When hexagonal MoReTe₄ [P6̄m2] is calculated with LAK (remark: doubtful: it includes the strain energy of another functional's geometry), the formation energy is 0.03 eV per atom.
We ran r2SCAN on Ag2Bi2ZrO4Se2 [I4/mmm] (+1.5% biaxial strain in the (001) plane, other dimensions held) and found that its hole mass (harmonic mean over directions) is 0.684 m_e, its median energy of the optical transitions is 4.339 eV, its energy relative to the unstrained cell is 6.630 meV/atom and its mean in-plane stress, positive in tension is 4.364 GPa.
When tetragonal Cs₂NaO₄Sb [I4̄] (at 0.5 GPa) is calculated with HSE06, the volume is 21.8 Å³ per atom.
When tetragonal Cs₂HI [P4/mbm] (+1% biaxial strain in the (001) plane, other dimensions held) is calculated with r2SCAN (remark: without LO-TO splitting), the highest zone-center phonon frequency is 600 cm⁻¹.
We ran PET-OMat-S (machine-learned potential) on orthorhombic C₂PbSi₇ [Imm2] (remark: without LO-TO splitting) and found that its highest zone-center phonon frequency is 724 cm⁻¹.
When orthorhombic ReTaW₅ [Fmm2] is calculated with PBEsol, the calculated band gap is 0.00 eV.
When ScAuTe2 [R-3m] is calculated with r2SCAN (remark: doubtful: the cell is unstable against strain in DFT), the elastic constant C11 is 93.25 GPa, the elastic constant C12 is 48.64 GPa, the elastic constant C13 is 52.34 GPa, the elastic constant C33 is 87.23 GPa and the elastic constant C44 is -42.62 GPa.
When MoSnPtS6 [P3m1] is calculated with rev-vdW-DF2, the volume is 19.8 Å³ per atom.
We ran PBEsol on Mg3Pb3Cu4In4 [Cm] (Cm order with 38% unlike pairs) and found that its volume is 20.9 Å³ per atom.
We ran r2SCAN on cubic CsLaO₆RbRu [F4̄3m] and found that its density is 5.766 g/cm³, its mean distance to the nearest neighbour is 2.177 Å, its lattice constant a is 8.612 Å and its mean distance from the Rb site to its 12 nearest neighbours is 3.056 Å.
We ran HSE06 on orthorhombic AsSb₂SeY₄ [Imma] (Imma order with 62% unlike pairs) (remark: doubtful: it includes the strain energy of another functional's geometry) and found that its energy relative to the P2/m order is 20.47 meV/atom.
When cubic Ba₂FeRuS₆ [Fm3̄m] is calculated with PBEsol+SOC, the net magnetic moment is 0.55 μB per atom.
We ran PET-OMat-S (machine-learned potential) on tetragonal Cs₂F₅W [P4/mmm] and found that its volume is 25.0 Å³ per atom.
We ran HSE06 on orthorhombic Al₄As₃Ga₄P₅ [Pmm2] and found that its calculated band gap is 2.11 eV.
When C18H12N6NiS4 [P-1] (at 2 GPa) is calculated with r2SCAN+rVV10 (remark: doubtful: the cell isn't fully relaxed), the volume is 11.1 Å³ per atom. As measured, C18H12N6NiS4 (P-1) at ambient pressure has a volume of 12.39 Å³/atom (15 K, diffraction).
When Sr2Ta2O7 [Cmc21] (+3% biaxial strain in the (001) plane) is calculated with M06-SX, the calculated band gap is 4.82 eV. As measured, unstrained Sr2Ta2O7 (Cmcm) has a band gap of 4.6 eV (powder).